First-principles data

Within rVV10, ordered W0.5Mo0.5O3 (P4mm) is found to have a theoretical widest gap near the Fermi level of 0.211 eV and a theoretical gap between filled and empty levels of 0.211 eV.

Sn2AsPCl2 (Pm) was studied in DFT (LDA), where its theoretical widest gap near the Fermi level equals 1.329 eV and its theoretical gap between filled and empty levels equals 1.329 eV.

The point defect S(I) (8-fold site) in Li4PbSe2I2 (P4/mmm) (with 25% sulfur) was studied in DFT-PBE, where its theoretical widest gap near the Fermi level equals 0.738 eV and its theoretical gap between filled and empty levels equals 0.000 eV.

The point defect F(O) (2-fold site) in alpha-Sr3P2O8 (R-3m) (with 12.5% fluorine) was studied in DFT-PBEsol, where its theoretical widest gap near the Fermi level equals 1.891 eV and its theoretical gap between filled and empty levels equals 0.667 eV.

The neutral point defect Sb(In) (site 5 of 5) in ordered InP0.8Sb0.2 (Cm) (supercell of 30 atoms) was studied in r2SCAN0, where its theoretical widest gap near the Fermi level equals 0.853 eV and its theoretical gap between filled and empty levels equals 0.853 eV.

Within HSE06@PBE, the neutral point defect Mg(Zn) (site 1 of 2) in ordered Mg0.5Zn0.5O (P3m1) (supercell of 32 atoms) is found to have a theoretical widest gap near the Fermi level of 3.627 eV and a theoretical gap between filled and empty levels of 3.627 eV. In the lab, Mg0.5Zn0.5O (alloy, P63mc) shows a band gap of 4.5 eV (film).

Within PBE0@PBE, Ba2LaTaO6 (R-3) is found to have a theoretical widest gap near the Fermi level of 6.080 eV and a theoretical gap between filled and empty levels of 6.080 eV.

The neutral point defect La(Y) in LaYAl2O6 (R32) (supercell of 40 atoms) was studied in optB88-vdW, where its theoretical widest gap near the Fermi level equals 4.612 eV and its theoretical gap between filled and empty levels equals 4.612 eV.

Within PBE+D3, yavapaiite-type BaGeP2O8 (C2/m) is found to have a theoretical widest gap near the Fermi level of 4.460 eV and a theoretical gap between filled and empty levels of 4.460 eV.

beta-CsCl was studied in DFT-HSE06, where its theoretical widest gap near the Fermi level equals 6.096 eV and its theoretical gap between filled and empty levels equals 6.096 eV. Experiment gives CsCl (Pm-3m) a band gap of 8.3 eV.

Within DFT-PBEsol, Ge2SSe (R3m) is found to have a theoretical widest gap near the Fermi level of 0.263 eV and a theoretical gap between filled and empty levels of 0.263 eV. Measurements on Ge2SSe (alloy, Pnma) find a band gap of 1.38 eV (polarised absorption and photoreflectance).

A neutral O vacancy (4-fold site) in hexagonal La2O3 (P-3m1) (30-atom cell) was studied in DFT-PBEsol, where its theoretical widest gap near the Fermi level equals 3.071 eV and its theoretical gap between filled and empty levels equals 0.457 eV. As measured, undoped La2O3 (P-3m1) has a band gap of 5.4 eV.